Calculated properties

[DFT-PBE] rhombohedral InGa4Sb5 (R3m): length of lattice vector a = 4.455 Å, c = 54.61 Å, crystal density = 5.319 g cm⁻³, mean nearest-neighbor separation = 2.705 Å, minimum interatomic distance = 2.686 Å
[DFT-r2SCAN] orthorhombic BiSbSe3 (Pnma), (100) facet, 5.8 Å thin film: valence band maximum below the vacuum level = 5.6 eV
[DFT-PBEsol] rhombohedral BaSr2Pt3Sb3 (R32): crystal density = 8.600 g cm⁻³, mean nearest-neighbor separation = 2.892 Å, length of lattice vector a = 7.829 Å, c = 13.79 Å, average nearest-neighbor distance around Ba (CN = 12) = 3.479 Å, average nearest-neighbor distance around Sr (CN = 12) = 3.476 Å
[r2SCAN+D3(BJ)-ATM] tetragonal HfO2, (100) facet, 14.4 Å thin film: surface energy γ = 1.5 J m-2
[DFT-PBEsol] tetragonal Cd3SeTe2 (I-4m2), (100) facet, 4.5 Å thin film: valence band maximum below the vacuum level = 5.4 eV
[DFT-PBEsol] orthorhombic In4P3Sb (Amm2), neutral In-site vacancy (next to 3 P and 1 Sb), 32-atom cell, chemical potentials of the pure elements: ΔEf = 1.8 eV
[DFT-PBE] triclinic TiTaSi4 (P-1), Ge-on-Si substitution (next to 4 Si, 3 Ta and 1 Ti), 1/24 substitution: density of electronic states g(E) within roughly 0.4 eV on either side of the Fermi level = 0.424 states/eV per atom
[PW91] As2Se3, sheet: valence band maximum below the vacuum level = 5.1 eV
[DFT-PBE] rhombohedral TiTaC2 (R-3m), neutral C-site vacancy (next to 6 Ta), calculated in a cell of 32 atoms: density of electronic states g(E) within roughly 0.4 eV on either side of the Fermi level = 0.289 states/eV per atom
[DFT-PBE] cubic Si7C (P-43m) (remark: doubtful: it includes the strain energy of another functional's geometry): ΔH_mix from the Fd-3m end members C and Si = 173.0 meV/atom
[DFT-PBE] monoclinic Ga6PAs2Sb3 (Pm): average nearest-neighbor distance around Ga (CN = 4) = 2.576 Å
[DFT (LDA)] Zr4Co2FeNiIn2 (Amm2): computed band-gap energy = 0.0 eV
[r2SCAN+rVV10] CdI2-type FeBr2: magnetization M = 1.3 μ_B/atom; vs lab value: saturation moment per atom = 1.416 μB (in a saturating field, 4.2 K, magnetization above the metamagnetic transition at 3.15 T)
[DFT-PBE] TiSiC2 (P3m1), V substituting for Ti (site 2 of 3), 1 in 12 (remark: doubtful: it includes the strain energy of another functional's geometry): ΔE_sub = 0.8 eV
[DFT-r2SCAN] rhombohedral Si3C (R3m): length of lattice vector a = 3.400 Å, c = 17.59 Å
[rev-vdW-DF2] InGaSe3, Pb-on-In substitution in a sheet, Pb doping level: 25% (remark: doubtful): work function Φ = 5.7 eV